DFT results

formula; space group; system; theory; result; observed
orthorhombic Mg3PoSe2; Cmc2_1; -; hybrid DFT (HSE06); calculated band gap 2.75 eV; -
CuAlBr4; P-42c; -; hybrid DFT (HSE06); calculated lowest direct bandgap 4.11 eV; optical gap = 4.39 eV (powder, diffuse reflectance onset)
hexagonal ZnTe; P6_3mc; -; DFT (r2SCAN); cell volume per atom 28.6 Å^3/atom; volume = 27.59 Å³/atom (diffraction)
rhombohedral NiRuF6; R-3; -; DFT-PBE; "density 4.39 g cm⁻³; energy relative to the most stable decomposition products -31 meV/atom; cohesive energy (E_coh) 4.03 eV per atom"; -
LiGaSi2N4; I-4; -; hybrid DFT (HSE06); "calculated lowest direct bandgap 4.87 eV; density 4.00 g cm⁻³; energy relative to the most stable decomposition products 25 meV/atom"; -
tetragonal BeGa2S4; I-4; -; HSEsol; cell volume per atom 18.7 Å^3/atom; -
cubic Rb2CaMnF6; Fm-3m; -; hybrid DFT (HSE06); calculated lowest direct bandgap 5.38 eV; -
tetragonal Lu2MgSn2; I4/mmm; -; DFT (r2SCAN); cell volume per atom 26.0 Å^3/atom; -
orthorhombic ScNiRh2B; Pmma; -; DFT (r2SCAN); "density 8.19 g cm⁻³; cohesive energy (E_coh) 5.89 eV per atom; total DOS at the Fermi energy 0.074 per eV per atom"; -
orthorhombic Ag2PdO2; Immm; -; hybrid DFT (HSE06); "calculated lowest direct bandgap 2.23 eV; density 8.42 g cm⁻³"; -
hexagonal Na9Au; P6_3/m; no spin; DFT (r2SCAN); cell volume per atom 34.1 Å^3/atom; -
tetragonal GdTa4C5; I4/m; -; DFT (r2SCAN); "site magnetic moment (max.) 6.77 μB; net magnetization 0.00 T; absolute DOS spin polarization at EF 0.0 %; E(lowest non-FM order) − E(FM) -5 meV per magnetic atom"; -
tetragonal CsKTl2S4; I422; -; hybrid DFT (HSE06); calculated band gap 2.36 eV; -
tetragonal BaEu2PtO5; P4/mbm; -; DFT (r2SCAN); magnetic moment per atom 1.33 μB per atom; -
tetragonal CaGaAlSe4; I-4; -; hybrid DFT (HSE06); cell volume per atom 27.1 Å^3/atom; -
tetragonal Sr2MnO4; I4/mmm; -; r²SCAN, under hydrostatic pressure; bulk modulus under hydrostatic pressure 139 GPa; -
orthorhombic FeOBr; Pmmn; -; r²SCAN+rVV10; cell volume per atom 17.8 Å^3/atom; -
tetragonal Sc2ZrAs2; P4/mbm; -; DFT (r2SCAN); cell volume per atom 19.7 Å^3/atom; -
Cs3ZnCl5; I4/mcm; -; DFT (r2SCAN); cell volume per atom 34.6 Å^3/atom; volume = 34.39 Å³/atom (292 K, diffraction)
hexagonal ordered Cs0.5Na0.5H; P6_3/mmc; -; r²SCAN+rVV10; cell volume per atom 21.3 Å^3/atom; -
triclinic Y4Fe3O12; P-1; -; r²SCAN+U; enthalpy of formation -2.75 eV per atom; -
cubic NaTl2LuF6; Fm-3m; -; hybrid DFT (HSE06); calculated lowest direct bandgap 5.72 eV; -
AlBO3; Pbcn; -; r²SCAN0; enthalpy of formation -2.97 eV per atom; -
LaLuS3; Cmcm; -; r²SCAN+rVV10; cell volume per atom 23.3 Å^3/atom; -
monoclinic GeNb2O6; Cc; -; DFT (r2SCAN); cell volume per atom 12.7 Å^3/atom; -
CsB3O5; Fdd2; -; DFT-PBE; "density 2.97 g cm⁻³; energy relative to the most stable decomposition products 27 meV/atom; cohesive energy (E_coh) 6.29 eV per atom"; CsB3O5 (P212121): density = 3.357 g/cm³ (single crystal, calculated from X-ray cell)
cubic Hg2ZrOF6; Fd-3m; -; DFT (r2SCAN); magnetic moment per atom 0.00 μB per atom; -
Ba3Sn2O5(OH)4; P-1; -; r²SCAN+rVV10; compression modulus 94 GPa; -
cubic Ca3AsCl3; Pm-3m; -; DFT (r2SCAN); cell volume per atom 27.1 Å^3/atom; -
Bi3O4Br; P2/c; -; r²SCAN+rVV10; "density 8.34 g cm⁻³; energy relative to the most stable decomposition products 11 meV/atom; cohesive energy (E_coh) 3.91 eV per atom"; -
hexagonal Sc2Zr3Pt3; P6_3/mcm; -; DFT (r2SCAN); cell volume per atom 19.5 Å^3/atom; -
monoclinic Be2(BO3)Br; C2; -; DFT (r2SCAN); cell volume per atom 13.4 Å^3/atom; -